Simulation summary

CHGNet 0.3.0 (machine-learned potential) gives GeNiPtSi (space group #31) (+0.8% uniaxial deformation along [001]) a strain energy of 0.174 meV per atom and a σ_uniaxial (tensile > 0) of 0.412 GPa.
DFT-LDA predicts that AlAs4B3 (space group #12) (remark: doubtful: it includes the strain energy of another functional's geometry) has a heat of formation of 0.1 eV/atom.
r²SCAN gives BP2Sb (space group #115) an average DOS within approximately ±0.2 eV of the Fermi level of 0.302 states/eV per atom.
rev-vdW-DF2 gives CrO3V (space group #161) an average DOS within approximately ±0.2 eV of the Fermi level of 0.729 states/eV per atom, a spin polarization near the Fermi level of 91.34 % and a largest local spin magnetic moment μ_spin of 2.954 μB.
rVV10 gives SrSnSe2Te (space group R3m) an average volume per atom of 31 Å³/atom.
PET-OMat-S (machine-learned potential) predicts that MoS8Sn3 (space group #166) has a GH of 21.82 GPa, a VRH-averaged elastic modulus E of 53.55 GPa, a single-crystal elastic constant C11 of 57.86 GPa, a single-crystal elastic constant C12 of 17.37 GPa, a single-crystal elastic constant C13 of 15.83 GPa and a single-crystal elastic constant C33 of 83.45 GPa.
Measurements on unstrained Cu3S4Sb (I-42m) find a volume of 19.55 Å³/atom (diffraction). GGA-PBEsol predicts that famatinite Cu3S4Sb (space group #121) (-1.5% (100) biaxial strain) has an average volume per atom of 19 Å³/atom.
Measurements on unstrained SrC2 (C2/c) find a volume of 19.25 Å³/atom (diffraction). GGA-PBE predicts that SrC2-II (space group C2/c) (-2% uniaxial strain along [001]) has an average volume per atom of 20 Å³/atom.
PBE+D3(BJ) gives AlB5N6 (space group #38) a cell parameter a of 6.626 Å, a lattice parameter b of 2.589 Å, a c of 13.75 Å, a volumetric mass density of 2.324 g cm⁻³ and an average nearest-neighbor distance of 1.475 Å.
Experimentally, unstrained ZnSe (zincblende, F-43m) has a band gap of 2.82 eV (direct). r2SCAN+D3(BJ) predicts that ZnSe (space group P4/nmm) (+3% biaxial strain in the (001) plane) has a calculated Eg^dir of 1.501 eV.
PBE+U predicts that NbNiO3 (space group #1) has a cell parameter a of 5.212 Å, a lattice parameter b of 5.226 Å and a c of 5.669 Å.
As measured, Fe (bcc, Im-3m) has a Young's modulus of 200 GPa (298 K). As measured, Fe (α, Im-3m) has a shear modulus of 82 GPa (293 K). MEAM (force field) gives hcp Fe (space group P63/mmc) a GH of 46.77 GPa, a VRH-averaged elastic modulus E of 128.8 GPa and a ΔE vs. BCC of 29.49 meV per atom.
DFT-LDA predicts that VCuBr2F (space group P2/m) has an average DOS within approximately ±0.2 eV of the Fermi level of 0.545 states/eV per atom, a spin polarization near the Fermi level of 99.40 % and a largest local spin magnetic moment μ_spin of 2.942 μB.
In experiments on unstrained SiC (4H, P63mc), the band gap is 3.23 eV (300 K). GW (G0W0 from PBE) gives 4H-SiC (space group P63mc) (+1.2% shear strain between [11-20] and [1-100]) a calculated energy band gap of 3.0 eV.
PET-OMat-S (machine-learned potential) predicts that Ge7Si (space group Cmm2) (+1% biaxial strain in the (001) plane) has a strain energy of 1.977 meV per atom and a mean in-plane normal stress in the tension-positive convention of 1.329 GPa.
GGA-PBEsol gives fcc Pd an average DOS within approximately ±0.2 eV of the Fermi level of 2.141 states/eV per atom and a ⟨vF⟩ of 2.955 10⁵ m/s.
As measured, Ge (Fd-3m) has a shear modulus of 56.6 GPa (diamond, isotropic polycrystal average), a Young's modulus of 129 GPa, a C11 of 128.5 GPa (300 K), a C12 of 48.3 GPa (single crystal, 300 K), a C44 of 67 GPa (single crystal, 293 K, ultrasonic) and a Poisson's ratio of 0.279. MACE-MPA-0 (machine-learned potential) predicts that diamond-cubic Ge (space group #227) has a GH of 42.40 GPa, a VRH-averaged elastic modulus E of 106.7 GPa, a single-crystal elastic constant C11 of 112.2 GPa, a single-crystal elastic constant C12 of 53.98 GPa, a single-crystal elastic constant C44 of 54.55 GPa and a νH of 0.258.
PET-OMat-S (machine-learned potential) gives BaLa2HfO6 (space group P4/mmm) (remark: without LO-TO splitting) a highest optical phonon frequency at Γ of 595 cm⁻¹.
r2SCAN+rVV10 gives CaO2Zn (space group #115) an electron band mass of 0.29 mₑ.
GGA-PBE gives BiInS2 (space group #187) an average volume per atom of 30 Å³/atom.
Experimentally, O2Zr (P42/nmc) at ambient pressure has a volume of 11.16 Å³/atom (diffraction). GGA-PBEsol gives O2Zr (space group #137) (P = 4 GPa) an average volume per atom of 11 Å³/atom.
GGA-PBE gives BiO3Sc (space group #161) a heat of formation of -2.4 eV/atom.
HSEsol gives MgSc6HfO12 (space group C2) a calculated Eg^dir of 5.430 eV.
MACE-MPA-0 (machine-learned potential) predicts that Cu3Mn3P2Sb (space group #174) (remark: not the ground state) has a bulk elastic modulus of 69 GPa.
PW91 predicts that PbGe (space group I-4m2) has an average volume per atom of 27 Å³/atom.
GGA-PBE predicts that a 2D form of S6Sn2Zr (biaxially strained in plane by +0.5%) has a conduction band minimum below the vacuum level of 5.8 eV.
PET-OMat-S (machine-learned potential) gives ferroelectric orthorhombic HfO2 (+0.8% (010) biaxial strain) a strain energy of 1.689 meV per atom and a mean in-plane normal stress in the tension-positive convention of 2.924 GPa.
PBE+D3(BJ) predicts that K2Rb2S3Se3 (space group #8) has a calculated Eg^dir of 0.992 eV.
Experiment gives GeS (Pnma) a formation enthalpy of -69 kJ/mol (298 K). rVV10 gives GeS (space group #72) a heat of formation of -0.3 eV/atom.
GLLB-SC predicts that AlIn2Sb3 (space group #119) (+1% (001) biaxial strain) has a calculated energy band gap of 0.6 eV.
GGA-PBEsol gives CaFe2O6Zr (space group #155) (same cell size and shape as CaAl2ZrO6) a net magnetic moment μ of 0.5 μ_B/atom.
SevenNet-0 (machine-learned potential) gives AuBiSeTe (space group #156) (P = 2 GPa) (remark: doubtful: it relaxed to a cell whose proportions differ from the given one's by over 8%) an average volume per atom of 29 Å³/atom.